crystal & symmetry & case & functional & remark & result & measured \\
\hline
Ti₃NbCN₃ (112̄0) & #160 & d_slab = 6.0 Å & r2SCAN & doubtful: it includes the strain energy of another functional's geometry & surface energy σ 3.03 J/m2 & - \\
Mo₄S₂Se₅Te & #156 & Cl_Se (site 4 of 5), with 20% chlorine & LDA & doubtful & net μ_spin per cell 0.086 Bohr magnetons; maximum local spin moment 0.065 Bohr magnetons & - \\
epsilon-FeSi & P213 & - & PBEsol & doubtful: the gap is so narrow that the bands may be crossed or inverted & theoretical Eg 0.14 eV & band gap 0.06 eV (electrical transport) \\
In₅P₂As₃ & #5 & - & GFN1-xTB (tight binding) & - & average volume per atom 27.4 Å³/atom & - \\